Calculations on ZrTiRuN3 (space group P312) with HISS yield a theoretical band gap Eg of 0.0 eV.

With HSE06, we obtain for Ba4PBiO (space group I4mm, tetragonal) (shear strain of +0.75% between the [100] and [001] directions) a theoretical Eg (direct) of 1.118 eV, an E_strain of 0.103 meV/atom and a shear stress τ of 0.126 GPa.

Calculations on half-Heusler HfRhAs (space group F-43m, cubic) with r2SCAN yield a directionally averaged hole effective mass (harmonic mean) of 0.249 m0.

Calculations on InGaSbN (space group P4/nmm, tetragonal) with r2SCAN yield a theoretical band gap Eg of 0.0 eV.

Calculations on SrZnSn intermetallic (space group P6_3/mmc, hexagonal) with PBEsol (remark: without LO-TO splitting) yield a top zone-centre optical mode of 192 cm-1.

With optB88-vdW, we obtain for Ru2Al7 intermetallic (space group P-31m, trigonal) (remark: doubtful) an average DOS within approximately ±0.2 eV of the Fermi level of 0.539 states/eV per atom.

Calculations on Al2PSb (space group P3m1, trigonal) (+3% strain along the [11-20] axis, no transverse cell relaxation) with GLLB-SC yield a theoretical Eg (direct) of 0.850 eV.

Calculations on GaB3N3As (space group P3m1) with HSE06 yield a C44 of 138.1 GPa, a ν (Hill average) of 0.248, a Vickers hardness (empirical model) of 20.95 GPa, a longitudinal wave velocity of the polycrystalline aggregate of 9.089 km/s, an isotropic aggregate VS of 5.264 km/s and a Debye temperature from elastic wave velocities of 833.6 K.

With PBEsol, we obtain for coesite (SiO2) (space group C2/c, monoclinic) ((010) in-plane biaxial strain of -1%) an atomic volume of 11 Å³/atom. As measured, unstrained SiO2 (C2/c) has a volume of 11.38 Å³/atom (diffraction).

Calculations on Ag3TaS3Se (space group R3m, rhombohedral) with PBEsol yield a static εr of 6.

Calculations on Cd2Hg4Se3S3 (space group P1, triclinic) with evGW0@r²SCAN yield a theoretical band gap Eg of 0.4 eV.

Calculations on Cu2Al2SeS3 (space group C2, monoclinic) with r2SCAN yield a theoretical band gap Eg of 2.0 eV.

With SevenNet-l3i5 (machine-learned potential), we obtain for MgZn4SSe4 (space group I-4m2) (remark: without LO-TO splitting) a top zone-centre optical mode of 317 cm-1.

Calculations on lithium ruthenium bromide (LiRuBr6) (space group R-3, rhombohedral) with HSE06 (remark: not the ground state) yield an atomic volume of 28 Å³/atom.

With r2SCAN, we obtain for Pt2AsTe (space group P-6m2, hexagonal) a ρ of 12.36 g/cm3, an average nearest-neighbor distance ⟨dNN⟩ of 2.704 Å, an a-axis lattice constant of 4.053 Å, a c of 5.598 Å and an average distance from the Pt site to its 8 nearest neighbors of 2.745 Å.

With PET-MAD-S 1.6 (machine-learned potential), we obtain for ZrCuAl2 (space group P4/mmm) a Hill shear modulus of 70.60 GPa, a Young's modulus E in the Hill approximation of 173.3 GPa, a C11 of 171.0 GPa, a C12 of 77.41 GPa, a C13 of 71.00 GPa and a C33 of 173.3 GPa.

With HSE06, we obtain for Ir2CuZn intermetallic (space group P4mm, tetragonal) an average DOS within approximately ±0.2 eV of the Fermi level of 0.458 states/eV per atom, an average electron speed at the Fermi level of 5.022 10⁵ m/s, a Hill shear modulus of 100.5 GPa, a Young's modulus E in the Hill approximation of 257.6 GPa, a C11 of 416.9 GPa and a C12 of 101.5 GPa.

Calculations on CaAgAl6 intermetallic (space group P4/mmm, tetragonal) with HSE06 yield an average DOS within approximately ±0.2 eV of the Fermi level of 0.196 states/eV per atom.

Calculations on CsRbOsO2F4 (space group Cm, monoclinic) ((001) in-plane biaxial strain of -1.5%) with MS2 yield a theoretical Eg (direct) of 1.642 eV.

With r2SCAN, we obtain for Cd5S4Se (space group Cm, monoclinic) (+1.5% strain applied along the [010] axis) a theoretical Eg (direct) of 1.391 eV.

With HSE06, we obtain for NiAs-type TiAs (shear strain of +3% between the [11-20] and [1-100] directions) an average DOS within approximately ±0.2 eV of the Fermi level of 0.587 states/eV per atom and an average electron speed at the Fermi level of 3.115 10⁵ m/s.

With SCAN+rVV10, we obtain for Zn2BiSbO6 (space group R-3, rhombohedral) an atomic volume of 13 Å³/atom.

Calculations on Ti3ReAu2 intermetallic (space group P4/mmm, tetragonal) with PBEsol yield a formation energy of -0.4 eV atom⁻¹.

Calculations on Mg2Zn4S5Se (space group Pmm2, orthorhombic) with BEEF-vdW (remark: doubtful: the gap is so narrow that the bands may be inverted) yield an electron effective mass m* of 0.27 m0.

Calculations on Y3Rh2Ag intermetallic (space group P4/mmm, tetragonal) with r²SCAN+rVV10 yield an average DOS within approximately ±0.2 eV of the Fermi level of 0.578 states/eV per atom.

Calculations on chromium selenide (CrSe2) (space group R-3m, rhombohedral) with r²SCAN+rVV10+SOC yield a theoretical band gap Eg of 0.0 eV. As measured, CrSe2 (1H (trigonal prismatic) monolayer, P63/mmc) has a band gap of 0.75 eV (monolayer, film, nanostructure, scanning tunneling spectroscopy).

Calculations on SnTiGe2Te2 (space group P4mm, tetragonal) with WC yield an average DOS within approximately ±0.2 eV of the Fermi level of 0.436 states/eV per atom.

With LDA, we obtain for CaAgRhH6 (space group F-43m) (+1.5% uniaxial strain along [001]) a theoretical band gap Eg of 2.1 eV.

With vdW-DF3-opt1, we obtain for ScLaPt2Al2 intermetallic (space group P-3m1, trigonal) (under 12 GPa) an average DOS within approximately ±0.2 eV of the Fermi level of 0.523 states/eV per atom.

With r²SCAN+SOC, we obtain for La2PtZn intermetallic (space group Amm2, orthorhombic) an average DOS within approximately ±0.2 eV of the Fermi level of 0.857 states/eV per atom and an average electron speed at the Fermi level of 2.894 10⁵ m/s.

With r2SCAN, we obtain for manganese iron nickel germanide (MnFe3Ni2Ge2) (space group Fmmm, orthorhombic) a formation energy of -0.1 eV atom⁻¹.

Calculations on Na2Be2AsP (space group C2/m, monoclinic) with r2SCAN yield a ρ of 2.633 g/cm3, an average nearest-neighbor distance ⟨dNN⟩ of 2.446 Å, an a-axis lattice constant of 18.79 Å, a lattice parameter b of 3.745 Å, a c of 6.488 Å and an angle β between the conventional lattice vectors a and c of 110.2 °.